With r2SCAN, we obtain for Ta4NbV3Fe4 (P2/m) a mean atomic volume of 14 Å^3/atom. Calculations on CuPdAu7 (P-31m) with r2SCAN yield a mean atomic volume of 17 Å^3/atom. Calculations on laitakarite (Bi4Se3) (R-3m) (-1.2% uniaxial strain parallel to [0001]) with rVV10 yield a mean atomic volume of 32 Å^3/atom. Measurements on unstrained Bi4Se3 (R-3m) find a volume of 30.08 Å³/atom (diffraction). Calculations on WRh (Amm2) with PBEsol yield a mean atomic volume of 15 Å^3/atom. Calculations on KCu4S3 (P4/mmm) with HSE06 yield a mean atomic volume of 18 Å^3/atom. Calculations on Ga2Sn4BiAs (Aem2) (under biaxial strain of +3.6% in the (001) plane) with r2SCAN yield a mean atomic volume of 33 Å^3/atom. Calculations on Sr2CaNAs (P4/mmm) with B1WC yield a mean atomic volume of 24 Å^3/atom. Calculations on RhCo3P (Pm-3m) with r2SCAN yield a mean atomic volume of 14 Å^3/atom.